First-principles data

Crystal	Symmetry	Theory	Formation energy [eV/atom]	measured
NaSn<sub>2</sub>As<sub>2</sub>	R-3m	r²SCAN+rVV10	-0.33	-
Sr<sub>2</sub>PbO<sub>4</sub>	Cmce	hybrid DFT (HSE06)	-2.01	Sr2PbO4 (Pbam): formation enthalpy = -1565 kJ/mol (powder, 298.15 K, isoperibol solution calorimetry in 6M HCl)